Simulation summary

Bi₂CrV [P3̄m1]
functional: DFT-PBEsol
unit cell dimension a: 4.056 angstrom
unit-cell parameter c: 6.107 angstrom
volumetric mass density: 9.942 g/cm³
mean nearest-neighbour distance: 2.788 angstrom
shortest Bi–neighbor distance in the first coordination shell: 2.781 angstrom
longest center-to-vertex distance in the Bi coordination polyhedron: 2.810 angstrom

Bi₂GaInO₆ [P6̄m2], 1.5 GPa
functional: DFT-PBEsol
unit cell dimension a: 3.662 angstrom
unit-cell parameter c: 12.23 angstrom
volumetric mass density: 8.162 g/cm³
mean nearest-neighbour distance: 2.085 angstrom
shortest In–neighbor distance in the first coordination shell: 2.114 angstrom
longest center-to-vertex distance in the In coordination polyhedron: 2.114 angstrom

tetragonal WSi2 [I4/mmm]
functional: DFT-PBEsol
unit cell dimension a: 3.202 angstrom
unit-cell parameter c: 7.816 angstrom
volumetric mass density: 9.944 g/cm³
mean nearest-neighbour distance: 2.594 angstrom
min. NN distance for W: 2.608 angstrom
experiment: a = 3.212, c = 7.835 Å (MoSi2 type), density 9.87 g/cm³ (tetragonal, theoretical density)

Ge₂Ni₃PtSi₂ [P4mm], (001)-plane biaxial strain: -2%
functional: DFT-PBE
unit cell dimension a: 3.243 angstrom
unit-cell parameter c: 9.952 angstrom
volumetric mass density: 9.084 g/cm³
mean nearest-neighbour distance: 2.389 angstrom
longest center-to-vertex distance in the Pt coordination polyhedron: 2.847 angstrom
strain component in the direction normal to (001): 1.659 %

CoCuMg₄ [P6₂22]
functional: DFT-PBE
unit cell dimension a: 5.243 angstrom
unit-cell parameter c: 13.37 angstrom

CFeV [P3m1], [0001] axis strained uniaxially by +1.6%
functional: DFT-PBEsol
unit cell dimension a: 2.844 angstrom
unit-cell parameter c: 4.233 angstrom
volumetric mass density: 6.653 g/cm³
mean nearest-neighbour distance: 1.931 angstrom
shortest C–neighbor distance in the first coordination shell: 1.898 angstrom
longest center-to-vertex distance in the C coordination polyhedron: 1.996 angstrom

Ba₂O₆SnTi [P4/mmm], (001)-plane biaxial strain: -1%
functional: DFT-PBE
unit cell dimension a: 4.078 angstrom
unit-cell parameter c: 8.255 angstrom
volumetric mass density: 6.498 g/cm³
mean nearest-neighbour distance: 2.185 angstrom
shortest Ti–neighbor distance in the first coordination shell: 1.982 angstrom
longest center-to-vertex distance in the Ti coordination polyhedron: 2.039 angstrom

w-BN
functional: DFT-PBEsol
unit cell dimension a: 2.542 angstrom
unit-cell parameter c: 4.205 angstrom
volumetric mass density: 3.501 g/cm³
mean nearest-neighbour distance: 1.560 angstrom
min. NN distance for B: 1.560 angstrom
experiment: a = 2.55, c = 4.213 Å (w-BN, 298 K, X-ray structural analysis), density 3.49 g/cm³ (w-BN, wurtzite-like)

KNbS₂ [P6₃/mmc]
functional: DFT-PBEsol
unit cell dimension a: 3.419 angstrom
unit-cell parameter c: 15.43 angstrom
volumetric mass density: 4.170 g/cm³
mean nearest-neighbour distance: 2.635 angstrom
experiment: a = 3.345, c = 16.22 Å

cubic AlLaO₃ [Pm3̄m]
functional: DFT-PBEsol
unit cell dimension a: 3.771 angstrom
volumetric mass density: 6.622 g/cm³
mean nearest-neighbour distance: 2.042 angstrom
shortest O–neighbor distance in the first coordination shell: 1.886 angstrom
longest center-to-vertex distance in the O coordination polyhedron: 1.886 angstrom
experiment: a = 3.792 Å (cubic, cubic cell); AlLaO3 (rhombohedral perovskite, R-3c): density 6.51 g/cm³

Ge₂N₄Si [I4̄2d], (001)-plane biaxial strain: +1%
functional: DFT-PBEsol
unit cell dimension a: 6.802 angstrom
unit-cell parameter c: 6.543 angstrom
volumetric mass density: 5.033 g/cm³
mean nearest-neighbour distance: 1.777 angstrom
shortest Ge–neighbor distance in the first coordination shell: 1.854 angstrom
longest center-to-vertex distance in the Ge coordination polyhedron: 1.858 angstrom

ScVSiGe [Pmc21]
functional: DFT-PBEsol
unit cell dimension a: 3.694 angstrom
b-axis length: 5.066 angstrom
unit-cell parameter c: 6.667 angstrom
volumetric mass density: 5.232 g/cm³
mean nearest-neighbour distance: 2.518 angstrom
shortest Sc–neighbor distance in the first coordination shell: 2.580 angstrom

Na2CO3 [C2/m], +2.4% biaxial strain in the (001) plane
functional: DFT-PBE
unit cell dimension a: 9.174 angstrom
b-axis length: 5.468 angstrom
unit-cell parameter c: 6.019 angstrom
volumetric mass density: 2.389 g/cm³
mean nearest-neighbour distance: 1.696 angstrom
shortest Na–neighbor distance in the first coordination shell: 2.365 angstrom
experiment: Na2CO3 (C2/m): a = 8.905, b = 5.237, c = 6.045 Å (on the paper's own axes); unstrained Na2CO3 (C2/m): density 2.533 g/cm³ (given as specific gravity)

P₂PtSe₆Sn [C2], [001] axis strained uniaxially by +1%
functional: rev-vdW-DF2
unit cell dimension a: 6.638 angstrom
b-axis length: 11.56 angstrom
unit-cell parameter c: 7.109 angstrom
volumetric mass density: 5.354 g/cm³
mean nearest-neighbour distance: 2.306 angstrom
shortest Sn–neighbor distance in the first coordination shell: 2.858 angstrom

Br₅CdClCs₂Sn [Amm2], 4 GPa
functional: DFT-PBEsol
unit cell dimension a: 5.465 angstrom
b-axis length: 10.80 angstrom
unit-cell parameter c: 10.54 angstrom
volumetric mass density: 4.975 g/cm³
mean nearest-neighbour distance: 2.850 angstrom
shortest Cl–neighbor distance in the first coordination shell: 2.510 angstrom

AuITe₂ [Pmma], (010)-plane biaxial strain: -1.5%
functional: DFT-r2SCAN
unit cell dimension a: 12.79 angstrom
b-axis length: 4.125 angstrom
unit-cell parameter c: 4.733 angstrom
volumetric mass density: 7.700 g/cm³
mean nearest-neighbour distance: 2.881 angstrom
shortest Au–neighbor distance in the first coordination shell: 2.713 angstrom
experiment: AuITe2 (Pmma): a = 12.579, b = 4.056, c = 4.741 Å (diffraction, on the paper's own axes)

Ga₃InO₆ [Cm], (010)-plane biaxial strain: +2%
functional: DFT-PBEsol
unit cell dimension a: 12.85 angstrom
b-axis length: 3.103 angstrom
unit-cell parameter c: 6.060 angstrom
volumetric mass density: 5.922 g/cm³
mean nearest-neighbour distance: 1.901 angstrom
shortest In–neighbor distance in the first coordination shell: 2.116 angstrom

HfN₅Nb₂Zr₂ [Immm], (001)-plane biaxial strain: +3%
functional: DFT-PBEsol
unit cell dimension a: 3.242 angstrom
b-axis length: 4.611 angstrom
unit-cell parameter c: 15.49 angstrom
volumetric mass density: 8.848 g/cm³
mean nearest-neighbour distance: 2.226 angstrom
shortest Nb–neighbor distance in the first coordination shell: 2.199 angstrom

C₂FeLiO₆ [R32], [0001] axis strained uniaxially by -0.75%
functional: DFT-PBE
unit cell dimension a: 4.636 angstrom
unit-cell parameter c: 16.12 angstrom
volumetric mass density: 3.035 g/cm³
mean nearest-neighbour distance: 1.468 angstrom
shortest C–neighbor distance in the first coordination shell: 1.296 angstrom
longest center-to-vertex distance in the C coordination polyhedron: 1.296 angstrom

Al₂LaO₆Y [R32], (0001)-plane biaxial strain: -1%
functional: DFT-PBE
unit cell dimension a: 5.309 angstrom
unit-cell parameter c: 13.06 angstrom
volumetric mass density: 5.902 g/cm³
mean nearest-neighbour distance: 1.991 angstrom
shortest Y–neighbor distance in the first coordination shell: 2.279 angstrom
longest center-to-vertex distance in the Y coordination polyhedron: 2.279 angstrom

MgO₂Zn [Cm]
functional: DFT-PBE
unit cell dimension a: 21.66 angstrom
b-axis length: 3.301 angstrom
unit-cell parameter c: 5.694 angstrom
volumetric mass density: 4.114 g/cm³
mean nearest-neighbour distance: 1.992 angstrom
∠(a, c) of the conventional cell: 105.1 °

Fe₆KLuO₈ [R3̄]
functional: PBE+U
unit cell dimension a: 8.246 angstrom
unit-cell parameter c: 10.07 angstrom

CaMoO₃ [Cmcm]
functional: DFT-PBEsol
unit cell dimension a: 2.913 angstrom
b-axis length: 10.24 angstrom
unit-cell parameter c: 7.420 angstrom
volumetric mass density: 5.523 g/cm³
mean nearest-neighbour distance: 2.079 angstrom
experiment: CaMoO3 (perovskite type, Pnma): density 5.171 g/cm³ (X-ray cell volume)

HLiS [Ama2]
functional: DFT-PBEsol
unit cell dimension a: 6.105 angstrom
b-axis length: 5.514 angstrom
unit-cell parameter c: 5.424 angstrom
volumetric mass density: 1.456 g/cm³
mean nearest-neighbour distance: 1.728 angstrom
shortest S–neighbor distance in the first coordination shell: 1.361 angstrom
experiment: a = 6.157, b = 5.618, c = 5.515 Å (diffraction, on the paper's own axes); HLiS (P42/mmc): density 1.38 g/cm³